First-principles data

2H-ScCuO2 (space group P63/mmc), (11-20) surface, 8.0 Å film / GGA-PBE / calculated direct band gap: 2.082 eV; vs experiment: bulk ScCuO2 (3-layer polytype, R-3m): optical gap = 3.88 eV (powder, UV-vis absorption spectra)
In₃Al₃Se₄Te₂, ultrathin sheet / r²SCAN (remark: doubtful) / CBM depth below vacuum: 3.63 eV
Y₃LuO₆ (space group Cm) / GGA-PBE / mass per unit volume: 6.618 g/cm3 / average nearest-neighbour interatomic distance: 2.249 Å / a-axis length: 13.30 Å / unit cell dimension b: 3.649 Å / lattice parameter c: 6.303 Å / conventional unit cell angle β: 118.1 degrees
InGaAsBi (space group R3m) / GGA-PBEsol / a-axis length: 4.391 Å / lattice parameter c: 21.45 Å / mass per unit volume: 6.515 g/cm3 / average nearest-neighbour interatomic distance: 2.572 Å / minimum interatomic distance: 2.455 Å
Cs₂InAlBr₄Cl₂ (space group I4/mmm) / MACE-MPA-0 (machine-learned potential) / volume: 36.5 A^3/atom
Ga₂TeSe (space group R3m), ultrathin sheet, 1 ML / PBE+D3(BJ) (remark: doubtful) / CBM depth below vacuum: 4.16 eV
Al₂TeSe, ultrathin sheet / LDA / calculated width of the largest electronic gap close to E_F: 1.602 eV / calculated electronic gap between occupied and empty levels: 1.602 eV
NaLiTa₂O₆ (space group R3), Li(Na)⁰, 40-atom supercell, referenced to the pure elements / r²SCAN (remark: doubtful: it includes the strain energy of another functional's geometry) / ΔE_f: -0.05 eV
Pb₄SnGe (space group P4/mmm) / GGA-PBE / electronic DOS in a window of about ±0.4 eV centered on the Fermi energy: 0.430 states/eV per atom
Si5C3Ge2 (space group Cm), P substituting for Si (site 5 of 5), 1 in 15 / PET-MAD-S 1.6 (machine-learned potential) / substitutional energy: 0.14 eV
PbBr2 (space group Cmce) / rev-vdW-DF2 (remark: doubtful: a label or description may not fit the structure that was computed) / calculated band gap: 2.39 eV; vs experiment: PbBr2 (Pnma): optical gap = 3.93 eV (8 K, two-photon excitation spectroscopy)
L12 PtAu₃ / SevenNet-l3i5 (machine-learned potential) / Hill shear modulus: 28.87 GPa / polycrystalline Young's modulus (Hill): 82.00 GPa / ΔE_mix vs. Fm3̄m Pt and Fm3̄m Au: 40.46 meV atom⁻¹ / Poisson's ratio from the Hill-averaged bulk and shear moduli: 0.420 / speed of sound (longitudinal, polycrystalline): 3.335 km/s / polycrystalline transverse sound velocity: 1.239 km/s
Pt₃Se₄S₂ (space group R3), ultrathin sheet, layer count 2 / r²SCAN+D3(BJ)-ATM / cleavage energy E_cl: 0.33 J/m2
zinc(II) oxide, (101̄0) face, 8.4 Å thick film / GGA-PBEsol / ionization potential: 5.85 eV; vs experiment: ionisation energy = 8 eV ((10-10) face)
KHg₂ (space group Imma), (110) face, 8.6 Å thick film / GGA-PBEsol / work function φ: 2.87 eV
B1 lead(II) selenide, (110) face, 8.7 Å thick film / GGA-PBE / calculated direct band gap: 1.125 eV; vs experiment: bulk PbSe (rocksalt, Fm-3m): smallest direct gap = 0.29 eV (300 K, direct)
zinc-blende aluminum nitride, Hᵢ⁰, 54 atoms per supercell / r²SCAN (remark: doubtful) / net spin magnetization integrated over the cell: 0.333 μB / max. atomic spin moment m_s: 0.002 μB
Al₄As₃P (space group P4̄3m) / LAK / hole eff. mass (directional harmonic avg.): 0.303 m0 / Hill shear modulus: 50.34 GPa / polycrystalline Young's modulus (Hill): 124.2 GPa / maximum zone-centre phonon frequency ω_max of the modelled cell: 405.3 cm^-1 / mixing energy relative to AlP and AlAs in the F4̄3m structure: 7.232 meV atom⁻¹ / Poisson's ratio from the Hill-averaged bulk and shear moduli: 0.234
TaNbC₂ (space group P6̄m2), (112̄0) face, 5.5 Å thick film / r²SCAN / average nearest-neighbour interatomic distance: 2.078 Å / slab thickness between the outermost nuclei: 4.121 Å / minimum interatomic distance: 2.032 Å
lithium zinc thiophosphate (space group I4̄), (100) face, 11.4 Å thick film / GGA-PBEsol / CBM depth below vacuum: 3.71 eV
calcium selenate (space group I4₁/a), V(Se)⁰, 24 atoms per supercell / r²SCAN+D3(BJ) / calculated width of the largest electronic gap close to E_F: 1.188 eV / calculated electronic gap between occupied and empty levels: 0.886 eV
TiSiC₂ (space group P6₃mc), (112̄0) face, 6.4 Å thick film / PW91 (remark: doubtful: it includes the strain energy of another functional's geometry) / γ_surf: 2.08 J/m2
LaAlO3 (space group I4/mcm), (100) surface, 10.8 Å film / PET-OMAD-S (machine-learned potential) / γ_surf: 1.00 J/m2
SiGe7 (space group P-43m) / LDA / ΔE_mix vs. Fd3̄m Ge and Fd3̄m Si: 6.713 meV atom⁻¹